[r²SCAN] Er2Mg2Ru [I4/mmm]: electron–phonon coupling constant λ = 0.23, Σλ_ν/λ for the three lowest phonon branches (ν = 1–3) = 24 %, superconducting transition temperature neglecting 4f magnetic moments = 0.00 K, anisotropic superconducting T_c neglecting 4f magnetic moments = 0.00 K, electronic specific heat coefficient γ including electron-phonon enhancement = 6.7 mJ/(K² mol of formula units), density of states at the Fermi level for both spins = 0.46 per eV per atom
[r²SCAN] ErPdAl [P-62m]: electron–phonon coupling constant λ = 0.48, Σλ_ν/λ for the three lowest phonon branches (ν = 1–3) = 28 %, superconducting transition temperature neglecting 4f magnetic moments = 0.68 K, anisotropic superconducting T_c neglecting 4f magnetic moments = 0.75 K, superconducting transition temperature from the McMillan equation without 4f moments = 0.82 K, Allen-Dynes superconducting critical temperature in the absence of 4f moments = 0.83 K
[r²SCAN] BaNi₂Ge [Pmmn]: electron–phonon coupling constant λ = 0.22, Σλ_ν/λ for the three lowest phonon branches (ν = 1–3) = 20 %, critical temperature for superconductivity = 0.00 K, superconducting Tc from anisotropic theory = 0.00 K, electronic specific heat coefficient γ including electron-phonon enhancement = 4.8 mJ/(K² mol of formula units), density of states at the Fermi level for both spins = 0.42 per eV per atom
[r²SCAN] La₃Pd₄Ge₄ [Immm]: electron–phonon coupling constant λ = 0.83, Σλ_ν/λ for the three lowest phonon branches (ν = 1–3) = 26 %, critical temperature for superconductivity = 4.3 K, superconducting Tc from anisotropic theory = 4.6 K, critical temperature T_c estimated with McMillan's equation = 4.6 K, T_c^AD = 4.8 K; vs experimental value: electron–phonon coupling constant = 0.55 (polycrystal, by McMillan's formula, McMillan formula from Tc and calorimetric Debye temperature), superconducting temperature = 2.75 K
[PBEsol with spin–orbit coupling] B33 HfNi [Cmcm]: electron–phonon coupling constant λ = 0.38, Σλ_ν/λ for the three lowest phonon branches (ν = 1–3) = 55 %, critical temperature for superconductivity = 0.11 K, superconducting Tc from anisotropic theory = 0.18 K, critical temperature T_c estimated with McMillan's equation = 0.14 K, T_c^AD = 0.15 K
[r²SCAN] Y3Pd20P6 [Fm-3m]: electron–phonon coupling constant λ = 0.52, Σλ_ν/λ for the three lowest phonon branches (ν = 1–3) = 15 %, critical temperature for superconductivity = 0.98 K, superconducting Tc from anisotropic theory = 1.0 K, critical temperature T_c estimated with McMillan's equation = 1.2 K, T_c^AD = 1.2 K
[PBEsol with spin–orbit coupling] Ca2Pt3CuSi4 [P-4m2]: electron–phonon coupling constant λ = 0.52, Σλ_ν/λ for the three lowest phonon branches (ν = 1–3) = 37 %, critical temperature for superconductivity = 0.99 K, superconducting Tc from anisotropic theory = 1.0 K, critical temperature T_c estimated with McMillan's equation = 1.2 K, T_c^AD = 1.3 K
[PBEsol with spin–orbit coupling] beta-LiSn [I41/amd]: electron–phonon coupling constant λ = 0.41, Σλ_ν/λ for the three lowest phonon branches (ν = 1–3) = 14 %, critical temperature for superconductivity = 0.23 K, superconducting Tc from anisotropic theory = 0.22 K, critical temperature T_c estimated with McMillan's equation = 0.27 K, T_c^AD = 0.27 K
[r²SCAN] nickel monophosphide (NiP) [Cmc2₁]: electron–phonon coupling constant λ = 0.29, Σλ_ν/λ for the three lowest phonon branches (ν = 1–3) = 21 %, critical temperature for superconductivity = 0.00 K, superconducting Tc from anisotropic theory = 0.00 K, electronic specific heat coefficient γ including electron-phonon enhancement = 2.1 mJ/(K² mol of formula units), density of states at the Fermi level for both spins = 0.34 per eV per atom
[PBEsol with spin–orbit coupling] Hf2Au [I4/mmm]: electron–phonon coupling constant λ = 0.38, Σλ_ν/λ for the three lowest phonon branches (ν = 1–3) = 77 %, critical temperature for superconductivity = 0.00 K, superconducting Tc from anisotropic theory = 0.15 K, electronic specific heat coefficient γ including electron-phonon enhancement = 4.0 mJ/(K² mol of formula units), density of states at the Fermi level for both spins = 0.41 per eV per atom
[PBEsol with spin–orbit coupling] YTe2 [P4/nmm]: electron–phonon coupling constant λ = 0.45, Σλ_ν/λ for the three lowest phonon branches (ν = 1–3) = 43 %, critical temperature for superconductivity = 0.37 K, superconducting Tc from anisotropic theory = 0.85 K, critical temperature T_c estimated with McMillan's equation = 0.42 K, T_c^AD = 0.43 K
[r²SCAN] Ti₄Ga₃Al [Pmmm]: electron–phonon coupling constant λ = 0.34, Σλ_ν/λ for the three lowest phonon branches (ν = 1–3) = 25 %, critical temperature for superconductivity = 0.00 K, superconducting Tc from anisotropic theory = 0.46 K, electronic specific heat coefficient γ including electron-phonon enhancement = 16 mJ/(K² mol of formula units), density of states at the Fermi level for both spins = 0.64 per eV per atom
[PBEsol with spin–orbit coupling] ScPtGe [Pnma]: electron–phonon coupling constant λ = 0.44, Σλ_ν/λ for the three lowest phonon branches (ν = 1–3) = 22 %, critical temperature for superconductivity = 0.42 K, superconducting Tc from anisotropic theory = 0.44 K, critical temperature T_c estimated with McMillan's equation = 0.50 K, T_c^AD = 0.51 K
[r²SCAN] fluorite-type PtAl2 [Fm-3m]: electron–phonon coupling constant λ = 0.43, Σλ_ν/λ for the three lowest phonon branches (ν = 1–3) = 57 %, critical temperature for superconductivity = 0.43 K, superconducting Tc from anisotropic theory = 0.44 K, critical temperature T_c estimated with McMillan's equation = 0.56 K, T_c^AD = 0.57 K; vs experimental value: superconducting temperature = 0.55 K
[r²SCAN] ScZr3O [Pm-3m]: electron–phonon coupling constant λ = 0.80, Σλ_ν/λ for the three lowest phonon branches (ν = 1–3) = 26 %, critical temperature for superconductivity = 7.0 K, superconducting Tc from anisotropic theory = 8.1 K, critical temperature T_c estimated with McMillan's equation = 7.4 K, T_c^AD = 7.7 K
[PBEsol with spin–orbit coupling] rock-salt cadmium(II) telluride [Fm-3m]: electron–phonon coupling constant λ = 1.01, Σλ_ν/λ for the three lowest phonon branches (ν = 1–3) = 80 %, critical temperature for superconductivity = 4.4 K, superconducting Tc from anisotropic theory = 5.8 K, critical temperature T_c estimated with McMillan's equation = 4.5 K, T_c^AD = 4.8 K